First-principles data

Calculations on monoclinic CsGaTe₂ (C2/c, no. 15) with r2SCAN+rVV10 yield a V/N of 39.6 Å³ per atom.
With r2SCAN+U+rVV10, we obtain for WMo7Br16Cl8 (Cm) a V/N of 28.6 Å³ per atom.
Calculations on InV2O5 (Cmcm) with hybrid DFT (HSE06) yield a V/N of 12.0 Å³ per atom.
With r2SCAN+rVV10, we obtain for orthorhombic Ba₂CdAs₂ (Ibam, no. 72) a V/N of 32.3 Å³ per atom. When Ba2CdAs2 (Cmc21) is measured, the volume is 32.18 Å³/atom (150 K, diffraction).
Calculations on tetragonal Be₇Cd₈SnGe₁₆P₃₂ (I-4, no. 82) with HSEsol yield a V/N of 19.8 Å³ per atom.
Calculations on hexagonal HoHg₃ (P6₃/mmc, no. 194) with DFT (r2SCAN) yield a V/N of 23.0 Å³ per atom.
With r2SCAN+U, we obtain for orthorhombic Dy₂FeSbO₇ (Imma, no. 74) a V/N of 12.2 Å³ per atom.
With DFT (r2SCAN), we obtain for orthorhombic ZrTaOs (Imma, no. 74) a V/N of 18.4 Å³ per atom.
Calculations on monoclinic Ba₆La₂Fe₄O₁₅ (Cc, no. 9) with r2SCAN+U yield a V/N of 16.2 Å³ per atom.
Calculations on triclinic Sr₁₂Co₁₀O₂₇ (P1, no. 1) with DFT (r2SCAN) yield a V/N of 13.1 Å³ per atom.
Calculations on rhombohedral Ba₃As₂O₆ (R-3m, no. 166) with DFT (r2SCAN) yield a V/N of 18.2 Å³ per atom.
With r2SCAN+rVV10, we obtain for YSbSe3 (Pnma) a V/N of 28.5 Å³ per atom.
With r2SCAN+rVV10, we obtain for Sr2PBr (R-3m) a V/N of 31.4 Å³ per atom.
Calculations on triclinic Ge₈TeSe₇ (P-1, no. 2) with r2SCAN+D4 yield a V/N of 24.6 Å³ per atom.
With r2SCAN+rVV10, we obtain for orthorhombic ZrFeP (Pnma, no. 62) (spin polarisation off) a V/N of 13.7 Å³ per atom.
With DFT (r2SCAN), we obtain for HfVSi (P4/nmm) a V/N of 15.8 Å³ per atom.
Calculations on tetragonal NbNi₄As₂ (P4₂/mnm, no. 136) with DFT (r2SCAN) yield a V/N of 12.7 Å³ per atom.
Calculations on FeB-type thorium monosilicide with r2SCAN+rVV10 yield a V/N of 24.2 Å³ per atom. Measurements on it find a volume of 24.08 Å³/atom (diffraction).
With r2SCANh, we obtain for Sr15PbGe16O48 (Fm-3m) a V/N of 10.9 Å³ per atom.
Calculations on alpha2-Au₃Zn with DFT (r2SCAN) yield a V/N of 16.6 Å³ per atom. In the lab, it shows a volume of 16.26 Å³/atom (diffraction).
With r2SCAN+rVV10, we obtain for Fe2VAl (Fm-3m) a V/N of 11.2 Å³ per atom.
Calculations on tetragonal SrCuF₄ (I4/mcm, no. 140) with DFT (r2SCAN) yield a V/N of 14.1 Å³ per atom. In the lab, it shows a volume of 14.16 Å³/atom (diffraction).
Calculations on monoclinic GeSb₃Te₆ (P2₁/m, no. 11) with r2SCAN+rVV10 yield a V/N of 32.8 Å³ per atom.
Calculations on monoclinic Sc₆C₃Se₂ (C2/m, no. 12) with DFT (r2SCAN) yield a V/N of 17.3 Å³ per atom.